DFT-r2SCAN predicts that zinc lead telluride (Zn₂PbTe₃) [P3m1, No. 156] has a calculated energy band gap of 0.94 eV.

HSE06@PBE gives a sheet of MoSeTe (+1.2% uniaxial strain in its plane, at right angles to a shortest lattice vector) a calculated energy band gap of 1.55 eV.

GW (G0W0@PBEsol) predicts that yttrium aluminum nitride (YAlN₂) [R3̄m, No. 166] has a calculated energy band gap of 1.55 eV.

PBEsol+U gives distrontium cuprate [Immm, No. 71] (uniaxial [010] strain of +1.5%) a calculated energy band gap of 0.00 eV. When unstrained Sr2CuO3 (single-chain cuprate, Immm) is measured, the band gap is 1.5 eV.

HSE06@PBE predicts that a sheet of BiSbS₃ has a calculated energy band gap of 1.19 eV.

PBE+D3(BJ) predicts that zirconium rhenium oxide (ZrRe₂O₈) [P3̄m1, No. 164] has a calculated energy band gap of 0.00 eV.

DFT-PBE predicts that lutetium gallium aluminum oxide (LuGa₂AlO₆) [R3, No. 146] has a calculated energy band gap of 3.22 eV.

HSE06@PBE predicts that tetragonal hafnium dioxide (ε_biax = +1% in the (001) plane) has a calculated energy band gap of 6.31 eV. As measured, unstrained HfO2 (monoclinic, P21/c) has a band gap of 5.7 eV.

optB88-vdW predicts that PtReS4 [P2/m] (on the lattice of PtReSe4) has a calculated energy band gap of 0.00 eV.

HSE06@PBE gives ordered Ga₀.₅Al₀.₅N [R3m, No. 160] (ordered R3m structure with 25% unlike-atom pairs) a calculated energy band gap of 3.66 eV.

DFT-r2SCAN predicts that Hf₂Ti₃SiCN₃ [Imm2, No. 44] (under 6 GPa) has a calculated energy band gap of 0.00 eV.

DFT-HSE06 predicts that copper indium oxide [Pna2₁, No. 33] (under 8 GPa) has a calculated energy band gap of 0.98 eV.

PW91 predicts that Zn4SSe2Te [P3m1] (+0.8% biaxial strain in the (0001) plane) has a calculated energy band gap of 0.39 eV.

PBE+D3(BJ) predicts that lanthanum germanide (La₅Ge₃) [P6₃/mcm, No. 193] has a calculated energy band gap of 0.00 eV. Experimentally, it has a band gap of 0 eV (metallic, no gap).

GW (G0W0@PBE) predicts that LiI [P63/mmc] has a calculated energy band gap of 5.90 eV. Experimentally, LiI (NaCl structure, Fm-3m) has a band gap of 6.1 eV.

HSE06@PBE gives ordered SnS₁.₅Se₀.₅ [P3m1, No. 156] a calculated energy band gap of 1.26 eV.

rev-vdW-DF2 gives ordered Si₀.₅Ge₀.₅ [Pm, No. 6] ((001)-plane biaxial strain: +2%, cell clamped out of plane) a calculated energy band gap of 0.16 eV. Measurements on Si0.5Ge0.5 (alloy, amorphous) find an optical gap of 1.45 eV (film, hydrogenated a-Si,Ge:H, about 50 at.% Ge, glow discharge, Tauc plot).

LDA+U gives titanium tantalum oxide (TiTaO₄) [Cmmm, No. 65] (under 7.5 GPa) a calculated energy band gap of 0.00 eV.

rev-vdW-DF2 gives CdPbO2 [P4/nmm] a calculated energy band gap of 1.21 eV.

PBE+D3(BJ) predicts that PbSiO₄ [I4₁md, No. 109] has a calculated energy band gap of 0.37 eV.

TPSS gives fluorite titania [Fm3̄m, No. 225] a calculated energy band gap of 1.40 eV. When TiO2 (phase not stated) is measured, the band gap is 3.2 eV.

DFT-r2SCAN gives intermetallic Fe₂PtNi [Cmmm, No. 65] (ε_biax = +3% in the (010) plane) a calculated energy band gap of 0.00 eV.

DFT-PBE predicts that lanthanum yttrium oxide [P3m1, No. 156] (uniaxial [11̄00] strain of -2.25%) (remark: doubtful: the k-points may have missed a band edge, or a crossing of bands) has a calculated energy band gap of 4.06 eV.

LAK predicts that HfTi3VN5 [Cm] has a calculated energy band gap of 0.00 eV.